crystal	space group	system	measured	theory	remark	result
BiNaO₆Zr₂	R3, No. 146	-	-	HSE03+SOC	-	CBM effective mass 0.76 m_e
AlCdY	P6₃/mmc, No. 194	-	-	OFR2	-	formation energy per atom -0.43 eV/atom
Cu₃PSe₄ (copper selenophosphate)	P-43m, No. 215	-	Cu3PSe4 (Pmn21): volume = 20.45 Å³/atom (diffraction)	DFT (r2SCAN)	-	V/N 20.5 Å³ per atom
ordered AgZnAl₀.₅Ga₀.₅Te₃	P1, No. 1	external pressure of 6 GPa	-	DFT (PBEsol)	-	softest optical mode frequency at q = 0 (negative if unstable) 10.77 cm^-1
AlIn5P6	P-31m	-	-	WC	-	density of states within about 0.4 eV of the Fermi energy 0.369 states/eV per atom
Pd7Co	Fm-3m	-	-	DFT (PBEsol)	without LO-TO splitting	highest Γ-point phonon frequency 249 cm^-1
Br₅ClCs₂Li₄	I-42m, No. 121	external pressure of 1 GPa	-	hybrid DFT (HSE06)	-	V/N 28.1 Å³ per atom
AgAu₃Ta₄Zr₄	I4mm, No. 107	-	-	PET-OMAD-S (machine-learned potential)	-	formation energy per atom -0.28 eV/atom